Calculated properties

compound, space group, system, method, remark, result, experimental value
HfC, P63mc, "N substituting for C (site 1 of 2), 25% N", GGA-PBE, doubtful, M_tot per cell 0.332 Bohr magnetons; maximum local spin moment 0.060 Bohr magnetons, -
Ga₂AsBi, R3m, "neutral Ga self-interstitial, 28 atoms per supercell, pure elements as reference", GGA-PBEsol, doubtful: it includes the strain energy of another functional's geometry, defect formation energy 1.65 eV, -
Al5BN4P2, P3m1, -, r²SCAN, -, density of electronic states g(E) within roughly 0.4 eV on either side of the Fermi level 0.112 states/eV per atom, -
Ge8CoSi23, I-42m, -, GGA-PBEsol, "doubtful: the moment doesn't fit the electron count, so bands are partly filled on this k-mesh", calculated E_gap (HOMO-LUMO) 0.000 eV, -
ScCu3In2O6, C2/m, -, GGA-PBEsol, -, GH 37.73 GPa; polycrystalline Young's modulus (Hill) 103.7 GPa, -
ordered Zr₀.₅Ti₀.₅O₂ (001) surface, C2/m, 14.4 Å thick film, LDA, -, calculated band-gap energy 2.52 eV, "bulk Zr0.5Ti0.5O2 (alloy, Pbcn): band gap = 3.65 eV (diffuse reflectance at room temperature)"
β-NaFeO2-type MgSiN₂, -, -, PET-OMat-S (machine-learned potential), -, ΔEf -1.23 eV per atom, -
fcc Cu, -, -, PW91, -, K0 152 GPa, bulk modulus = 137.8 GPa
ordered Hf₀.₅Ti₀.₅SiO₄, I-4m2, "neutral Si-site vacancy (site 1 of 2), 36 atoms per supercell, pure elements as reference", PET-OMat-S (machine-learned potential), -, defect formation energy 13.52 eV, -
BaSnGe2, Cmcm, -, revPBE+D3(BJ), -, ΔEf -0.42 eV per atom, -
gamma-GaSe, R3m, "S replacing Se (site 2 of 2), 1 in every 14 substituted", PBE+D3(BJ), -, substitution energy E_sub -0.30 eV, -
ordered Ga₀.₂₅Al₀.₇₅Sb₀.₅As₀.₅, Pm, -, WC, doubtful: it includes the strain energy of another functional's geometry, "E_mix (ref. GaAl₃Sb₄ and GaAl₃As₄, both Pm) 20.12 meV/atom", -
TiNiGeV, Pmn21, "(100) surface, 8.4 Å film", GGA-PBEsol, doubtful, net magnetization 0.09 μ_B/atom, -
MgZnAl4O8, F-43m, "neutral Al vacancy, 28-atom cell, from the pure elements", GGA-PBEsol, -, defect formation energy 12.02 eV, -
PbSiGe₂, R3m, -, PET-OMat-S (machine-learned potential), -, GH 22.83 GPa; polycrystalline Young's modulus (Hill) 58.80 GPa; single-crystal elastic constant C11 77.09 GPa; single-crystal elastic constant C12 30.10 GPa; single-crystal elastic constant C13 28.86 GPa; single-crystal elastic constant C33 85.76 GPa, -
ordered MgSi₀.₂₅Ge₀.₇₅N₂, P1, -, GGA-PBEsol, doubtful, harmonic average of the effective mass of holes over crystal directions 1.746 m0, -